La6SbPSe4 (C2/m) was studied in hybrid DFT (HSE06), where its electronic density of states near the Fermi level (within about 0.4 eV) equals 0.378 states/eV per atom.

Within optB86b-vdW, chalcopyrite AgGaSe2 (I-42d) (+2.4% uniaxial strain along [110]) is found to have an atomic volume of 25.1 Å³/atom. In experiments on unstrained AgGaSe2 (I-42d), the volume is 24.26 Å³/atom (diffraction).

Within PET-OMat-S (machine-learned potential), Ta2NbTi3C3 (P3m1) is found to have a wavenumber of the lowest-lying optical phonon at the Brillouin zone centre (negative if imaginary) of 42.54 cm-1.

RbAgSb₂S₄ (C2, #5) was studied in DFT (PBEsol), where its electron effective mass m* equals 0.39 m₀.

Within DFT (r2SCAN), In₂MnCuF₆ (Fm-3m, #225) (remark: doubtful) is found to have an enthalpy of formation of -2.12 eV/atom.

BaCu₂TiTe₃Se (P1, #1) was studied in DFT (r2SCAN) (remark: doubtful), where its electron effective mass m* equals 1.13 m₀.

wurtzite ZnO (P6₃mc, #186) (-0.5% axial strain in the [1-100] direction) was studied in HISS, where its calculated minimum vertical band gap equals 3.468 eV, its strain-induced change in total energy equals 0.132 meV per atom and its stress along the uniaxial loading direction (positive for tension) equals -0.712 GPa. When unstrained ZnO (P63mc) is measured, the band gap is 3.35 eV (300 K).

Within DFT (r2SCAN), Sr₂CuO₄ (I4/mmm, #139) (P = 8 GPa) is found to have an atomic volume of 12.2 Å³/atom.

Within DFT (PBEsol), Cu₂HgIn₂Se₃S₂ (Cm, #8) is found to have a wavenumber of the lowest-lying optical phonon at the Brillouin zone centre (negative if imaginary) of 25.91 cm-1.

BaInGa₃ (I-4m2, #119) ((001) biaxial strain, ε = +2%) was studied in DFT (PBEsol), where its calculated VBM–CBM gap equals 0.00 eV.

Within DFT (r2SCAN), RbKO (R-3m, #166) is found to have an electron effective mass m* of 0.39 m₀.

Pt₂CuGa (Fmmm, #69) was studied in rev-vdW-DF2, where its electronic density of states near the Fermi level (within about 0.4 eV) equals 0.255 states/eV per atom.